compound	symmetry	case	theory	remark	result	observed
CuAl2-type iron distannide	-	(001) biaxial strain, ε = -0.8%	WC	-	mean atomic volume 18.0 A^3/atom	unstrained FeSn2 (I4/mcm): volume = 18.97 Å³/atom (diffraction)
rhombohedral CsClF₂	R3̄m	-	SCAN	-	average electron effective mass 1.61 m_e	-
tetragonal AuCuSr₄As₂	P4/mmm	ordered, space group P4/mmm, 33% unlike pairs	DFT-HSE06	-	calculated Eg 0.00 eV	-
tetragonal Al₂FeB₂	P4/mbm	-	DFT-r2SCAN	-	calculated Eg 0.00 eV	-
triclinic Sc₂Si₄O₁₁	P1̄	uniaxial strain ε = -0.8% along [100]	evGW@r²SCAN	-	calculated Eg 8.29 eV	-
trigonal Mg₇CdS₆Se₂	P3m1	-	DFT-HSE06	-	heat of formation -1.41 eV atom⁻¹	-
monoclinic ZnCd₂Mg₂Se₅	Cm	-	DFT-HSE06	-	calculated Eg 2.43 eV	-
rhombohedral Al₂CuAgHg₄	R3̄m	lattice fixed to that of Au₄AgCuAl₂	DFT-PBEsol	-	DOS within ~0.2 eV of EF 0.334 states/eV per atom	-
Cu2CoI4	Fmm2	+1.5% biaxial strain in the (001) plane	DFT-HSE06	-	max. atomic spin moment ms 2.563 μB; median of the energy distribution of optical transitions 7.804 eV	-
cubic PbPt₇	Fm3̄m	(110) biaxial strain, ε = -1%	DFT-r2SCAN	doubtful: the average over energy may be far from the value at the Fermi level itself, and can even change the other way	DOS within ~0.2 eV of EF 1.091 states/eV per atom	-
In5P4Sb	I-4m2	+0.75% uniaxial strain along [001]	DFT-r2SCAN	-	average transverse strain -0.260 %	-
monoclinic V₂ZrHfSe₈	P2/m	at a pressure of 2 GPa	rev-vdW-DF2	-	net magnetic moment μ 0.18 μB/atom	-